Simulation summary

BaSnO2 in #99 by GGA-PBEsol => lattice parameter a 4.269 Å, unit cell dimension c 3.969 Å
TaNbN2 in #187, nitrogen-site oxygen, on 1 of 24 sublattice sites by r2SCAN meta-GGA => lattice parameter a 2.957 Å, unit cell dimension c 5.624 Å, average distance from the dopant site to its 6 nearest neighbors 2.248 Å, lattice volume change on a per-atom basis 0.207 %
In6Ga2Se5S3 in Pm, Br substituting for Se (site 1 of 5), 10% Br by PBE+D3(BJ) => lattice parameter a 6.786 Å, lattice parameter b 3.922 Å, unit cell dimension c 16.37 Å, average distance from the dopant site to its 3 nearest neighbors 2.776 Å, lattice volume change on a per-atom basis 1.075 %
Ni2SbPS6 in #157 by rev-vdW-DF2 => lattice parameter a 5.935 Å, unit cell dimension c 6.230 Å
CoCuAl3 in #156, copper-site platinum, on 1 of 6 sublattice sites by GGA-PBEsol => lattice parameter a 4.044 Å, unit cell dimension c 4.934 Å, average distance from the dopant site to its 11 nearest neighbors 2.607 Å, lattice volume change on a per-atom basis 1.048 %
IrAl2 in #123, aluminum-site tin, on 1 of 16 sublattice sites by GGA-PBE => lattice parameter a 4.296 Å, unit cell dimension c 2.807 Å, average distance from the dopant site to its 10 nearest neighbors 2.980 Å, lattice volume change on a per-atom basis 0.124 %
Ge6SiC in #156 by GGA-PBE => lattice parameter a 3.857 Å, unit cell dimension c 12.70 Å
Ru5Ir in R32, Co substituting for Ir, 1 in 4 by r2SCAN meta-GGA => lattice parameter a 4.684 Å, unit cell dimension c 12.80 Å, average distance from the dopant site to its 12 nearest neighbors 2.649 Å, lattice volume change on a per-atom basis -1.117 %
MgCu3 in R-3m by GGA-PBEsol => lattice parameter a 2.698 Å, unit cell dimension c 25.05 Å, crystallographic density Dx 6.779 g/cm³, mean nearest-neighbour distance 2.557 Å, shortest interatomic contact 2.510 Å
TaNbP2 in #7 by GGA-PBEsol => lattice parameter a 4.688 Å, lattice parameter b 4.688 Å, unit cell dimension c 6.111 Å, crystallographic density Dx 8.992 g/cm³, mean nearest-neighbour distance 2.513 Å, conventional unit cell angle β 112.6 deg
beta-Zr2N2S by DFT-LDA => lattice parameter a 3.571 Å, unit cell dimension c 12.62 Å, crystallographic density Dx 5.777 g/cm³, mean nearest-neighbour distance 2.241 Å, shortest interatomic contact 2.108 Å [expt.: a = 3.602, c = 12.817 Å (powder, diffraction)]
α-quartz SiO2 in P3221 by r2SCAN meta-GGA => lattice parameter a 4.921 Å, unit cell dimension c 5.416 Å [expt.: a = 4.913, c = 5.404 Å (quartz (low, below 573 C))]
Ba2HfPbO6 in P4/mmm by GGA-PBEsol => lattice parameter a 4.219 Å, unit cell dimension c 8.415 Å, crystallographic density Dx 8.385 g/cm³, mean nearest-neighbour distance 2.262 Å, average distance from Hf to its 6 nearest neighbors 2.089 Å
NbO, thin (110)-oriented layer, approximately 8 Å thick by GGA-PBEsol => lattice parameter a 4.191 Å, lattice parameter b 5.927 Å, mean nearest-neighbour distance 2.051 Å, thickness between the outermost atoms 6.002 Å
SnPb2Ge3 in #119 by GGA-PBEsol => lattice parameter a 4.420 Å, unit cell dimension c 18.80 Å
Cd2SeTe in #156 by GGA-PBE => lattice parameter a 4.536 Å, unit cell dimension c 22.20 Å
Ba2HfZrO6 in #123 by GGA-PBEsol => lattice parameter a 4.169 Å, unit cell dimension c 8.339 Å
LaBiAl2O6 in #132 by GGA-PBEsol => lattice parameter a 5.308 Å, unit cell dimension c 7.618 Å, crystallographic density Dx 7.702 g/cm³, mean nearest-neighbour distance 2.016 Å, average distance from La to its 12 nearest neighbors 2.672 Å
zinc-blende SiGe, silicon-site carbon, on 1 of 16 sublattice sites by r2SCAN meta-GGA => lattice parameter a 5.485 Å, average distance from the dopant site to its 4 nearest neighbors 2.086 Å, lattice volume change on a per-atom basis -3.168 %
LaYAl2O6 in R32 by GGA-PBEsol => lattice parameter a 5.309 Å, unit cell dimension c 12.85 Å
Al3PAs2 in #44 by r2SCAN meta-GGA => lattice parameter a 3.964 Å, lattice parameter b 11.90 Å, unit cell dimension c 5.604 Å
BaTiO3 in Amm2 by GGA-PBE => lattice parameter a 3.977 Å, lattice parameter b 5.799 Å, unit cell dimension c 5.851 Å [expt.: a = 3.983, b = 5.675, c = 5.692 Å (neutron diffraction, on the paper's own axes)]
AlBSb2 in #160, aluminum-site lead, on 1 of 7 sublattice sites by GGA-PBEsol => lattice parameter a 4.012 Å, unit cell dimension c 20.56 Å, average distance from the dopant site to its 4 nearest neighbors 2.820 Å, lattice volume change on a per-atom basis 1.850 %
Sc2Ni2In in P4/mbm by GGA-PBEsol => lattice parameter a 7.087 Å, unit cell dimension c 3.286 Å [expt.: a = 7.168, c = 3.332 Å (X-ray powder diffraction)]